When SnGe₂Se₃ in P-3m1 (+0.5% biaxial strain in the (0001) plane) is calculated with MACE-MPA-0 (machine-learned potential), the mean atomic volume is 24.3 Å³/atom.
We ran GGA-PBEsol on Ti₂ZrBa₃O₉ in P4/mmm and found that its electron band mass is 0.64 m_e.
When SrCaO₂ in P4/mmm is calculated with DFT-LDA, the mean atomic volume is 14.9 Å³/atom.
We ran MEAM (force field) on B2 AlNi in Pm-3m (+0.5% biaxial strain in the (001) plane) and found that its mean atomic volume is 11.9 Å³/atom. In experiments on unstrained AlNi (Pm-3m), the volume is 11.96 Å³/atom (diffraction).
We ran PBE+D3(BJ) on Pt₂SnS₆ in P-3m1 (+2% biaxial strain in the (0001) plane) and found that its unit cell dimension a is 3.673 Å, its lattice parameter c is 14.86 Å, its mass per unit volume is 6.704 g/cm^3, its mean nearest-neighbour (NN) spacing is 2.471 Å, its minimum first-shell distance around Sn is 2.584 Å and its longest Sn bond length in the first coordination shell is 2.584 Å.
When Cu₆PtCo in P-6m2 is calculated with PET-OMat-S (machine-learned potential), the minimum optical phonon frequency ω_min at the Γ point (imaginary modes negative) is 91.14 1/cm.
We ran PET-OMat-S (machine-learned potential) on Li2TiWO6 in R3 (at 9 GPa) and found that its mean atomic volume is 10.0 Å³/atom.
We ran PET-OMat-S (machine-learned potential) on InScN₂ in P3m1 (at 5 GPa) and found that its bulk modulus B_0 is 147 GPa.
When InP₃O₉ in Cc is calculated with GGA-PBE, the minimum first-shell distance around P is 1.493 Å and the longest P bond length in the first coordination shell is 1.613 Å.
We ran r2SCAN meta-GGA on W in Im-3m and found that its c44 is 152.7 GPa, its Poisson's ratio ν_H in the Hill approximation is 0.285, its longitudinal sound velocity v_l (polycrystalline) is 5.292 km s⁻¹, its S-wave velocity of the polycrystalline material is 2.901 km s⁻¹ and its Θ_D (elastic) is 382.5 K. Experiment gives W (Im-3m) a C44 of 152.7 GPa (single crystal, 293 K, ultrasonic), a Poisson's ratio of 0.28 (polycrystal, 295 K), a longitudinal speed of sound of 5.22 km/s (polycrystal, 295 K), a transverse speed of sound of 2.88 km/s and a Debye temperature of 400 K (compiled low-temperature limit).
We ran HSE06@PBE on SnGe₃Br₈ in P-6m2 and found that its computed lowest direct band-gap energy E_dir is 2.924 eV.
When a sheet of WReO6 is calculated with r²SCAN+rVV10 (remark: doubtful), the E_vac − E_F is 6.81 eV.
When Cu2ScGaO4 in P-31m is calculated with MACE-MPA-0 (machine-learned potential), the bulk modulus B_0 is 132 GPa.
When Al₂O₃ in R-3 is calculated with GW (G0W0 from PBE), the computed lowest direct band-gap energy E_dir is 8.345 eV. Experiment gives Al2O3 (hR10, R-3c) a band gap of 8.7 eV (ceramic, >99% purity).
When MgLa₃ in Pm-3m is calculated with r²SCAN+D3(BJ) (remark: doubtful), the DOS within ~0.2 eV of E_F is 1.131 states/eV per atom.
We ran WC on fct PtFe (+1.6% biaxial strain in the (001) plane) and found that its DOS within ~0.2 eV of E_F is 0.684 states/eV per atom, its avg. Fermi velocity v_F is 4.724 10⁵ m/s, its spin polarization P close to the Fermi level is -40.97 %, its max. atomic spin moment m_s is 2.867 μB and its mean biaxial stress (tension positive) is 4.811 GPa. As measured, PtFe (P4/mmm) has an ordered moment of 2.8 μB (for Fe, by neutron diffraction, on a bulk sample).